Computed values

WC run on MgZr (R-3m), (11-20) surface, 10.6 Å film finished: D(E) averaged from about 0.2 eV below to about 0.2 eV above E_F = 0.993 states/eV per atom
PBEsol+D3(BJ) run on ordered Cd₀.₅Zn₀.₅S (No. 160), (112̄0) face, 6.0 Å thick finished: ionization potential (IP) = 5.99 eV
PBEsol run on C1 Ge1 Si2 (No. 26) finished: D(E) averaged from about 0.4 eV below to about 0.4 eV above E_F = 0.105 states/eV per atom
PET-OMat-S (machine-learned potential) run on tetragonal scheelite BiVO₄ (No. 88) finished: cell volume per atom = 13.2 Å3/atom; vs measured: BiVO4 (Pbcn): volume = 13.51 Å³/atom (diffraction)
PBEsol run on B2 O7 Sr1 Ti2 (No. 155) finished: largest local magnetic moment (spin contribution) = 0.872 μ_B
SCAN run on hexagonal CsCdBr₃, Sb at the Cd position, substitution level 1/6 (remark: doubtful: it includes the strain energy of another functional's geometry) finished: substitution energy E_sub = 3.12 eV
r2SCAN+rVV10 run on Ir1 Si2 Ti1 (No. 11) (remark: doubtful: it includes the strain energy of another functional's geometry) finished: ΔH_f = -0.64 eV/atom
optB88-vdW run on Mo1 S2 Se2 Ta1 (No. 156), I at the S position (next to 3 Ta), substitution level 1/8 finished: D(E) averaged from about 0.4 eV below to about 0.4 eV above E_F = 0.243 states/eV per atom
SCAN run on orthorhombic MnAl₆, Ru at the Mn position, substitution level 1/4 finished: D(E) averaged from about 0.4 eV below to about 0.4 eV above E_F = 0.276 states/eV per atom
HSE06@PBE run on La1 O3 Y1 (No. 156) finished: theoretical max. energy gap near E_F = 5.862 eV, theoretical occupied-unoccupied gap = 5.862 eV
WC run on TiBiRu2O6 (R3) (remark: doubtful: it includes the strain energy of another functional's geometry) finished: ΔH_f = -1.43 eV/atom
HSE06@PBE run on Se1 Te8 (No. 5), (100) face, 3.7 Å thick finished: theoretical E_g^dir = 1.824 eV